Calculated properties

B-V2O5; sX-LDA; computed band gap: 2.57 eV; vs observed: V2O5 (layered bulk V2O5, Pmmn): optical gap 2.35 eV (optical measurement from earlier literature)
Ru2CuPtO8 in Immm, -1% biaxial strain in the (100) plane; r²SCAN+SOC; computed band gap: 0.00 eV
Zn2CdS2Se in C222, (001)-plane biaxial strain: +1.5%; hybrid DFT (HSE06); computed band gap: 1.74 eV
intermetallic MoPtAl2 in P4/mmm, (001)-plane biaxial strain: -2%; WC; computed band gap: 0.00 eV
hcp Hf in P6_3/mmc, (10-10)-plane biaxial strain: +1%; hybrid DFT (HSE06); computed band gap: 0.00 eV; vs observed: unstrained Hf (P63/mmc): band gap 0 eV (a metal, no gap)
GeSi5 in Imm2, +2% uniaxial deformation along [001]; hybrid DFT (HSE06); computed band gap: 0.99 eV
TiGeO4 in I-4m2; DFT (LDA); computed band gap: 2.46 eV
FrLi3S2 (francium lithium sulfide) in P-3m1; DFT (LDA); computed band gap: 2.33 eV